Calculated properties

* Ba1 P1 Rb1 [F4̄3m, No. 216]: RS-DDH calculated band gap 1.77 eV
* ilmenite-type nickel(II) titanate, -2% uniaxial strain along [0001]: DFT (PBEsol) maximum local spin moment 1.481 μB, E_strain 2.646 meV/atom, uniaxial stress (+ tensile, − compressive) -4.106 GPa [lab value: unstrained NiTiO3 (R-3): ordered moment = 2.25 μB (powder, for Ni, neutron diffraction)]
* Al3 In1 N2 Sb2 [Cmm2, No. 35]: BEEF-vdW volume 20.3 Å^3/atom
* As1 O6 Sb1 U1, freestanding sheet, +3% biaxial strain in its plane: MGGAC (remark: doubtful) electron affinity (EA) 4.97 eV
* Pt4 S1 Te9 Zr1 [Cm, No. 8]: OFR2 electronic DOS in a window of about ±0.4 eV centered on the Fermi energy 0.274 states/eV per atom
* Ni2 Sc3 Zr1 [P4/mmm, No. 123]: DFT (PBEsol) formation energy per atom -0.32 eV/atom
* TaMnNi2 [P4/mmm]: PBEsol+SOC electronic DOS in a window of about ±0.2 eV centered on the Fermi energy 0.563 states/eV per atom, maximum local spin moment 1.828 μB, magnitude of the largest atomic orbital magnetic moment 0.023 μB
* As3 Be2 Ge1 P1 Sn1 [P1, No. 1], at 0.5 GPa: DFT (PBEsol) m_h* (harmonic average over directions) 0.195 m_e
* Ni3 Pd1 [I4/mmm, No. 139]: DFT (PBEsol) elastic tensor component C13 176.6 GPa, elastic tensor component C33 301.1 GPa, elastic tensor component C44 127.3 GPa, maximum local spin moment 0.745 μB, ν (Hill average) 0.311, speed of sound (longitudinal, polycrystalline) 5.823 km/s
* Ni2 Si2 W1 [I4/mmm, No. 139]: SCAN (remark: doubtful: it includes the strain energy of another functional's geometry) formation energy per atom -0.19 eV/atom
* Ag1 B1 Ge1 S4 [I4̄, No. 82]: DSH calculated minimum direct energy gap 3.516 eV
* Al1 Hf1 Zr1 [P6₃/mmc, No. 194]: hybrid DFT (HSE06) formation energy per atom -0.34 eV/atom
* Sn3 Te10 V2 [C2/m, No. 12]: r2SCAN+D3(BJ) total magnetic moment per atom 0.21 μB/atom
* Pu₂O₂S (plutonium(III) oxysulfide) [P3̄m1, No. 164], +2.4% uniaxial strain along [0001]: optPBE-vdW volume 17.6 Å^3/atom [lab value: unstrained Pu2O2S (P-3m1): volume = 18.13 Å³/atom (diffraction)]
* Cd3 Mg2 S2 Te3 [R3m, No. 160]: MACE-MPA-0 (machine-learned potential) volume 31.4 Å^3/atom
* MnCoLi2 [P4/mmm]: hybrid DFT (HSE06) (remark: doubtful) formation energy per atom 0.14 eV/atom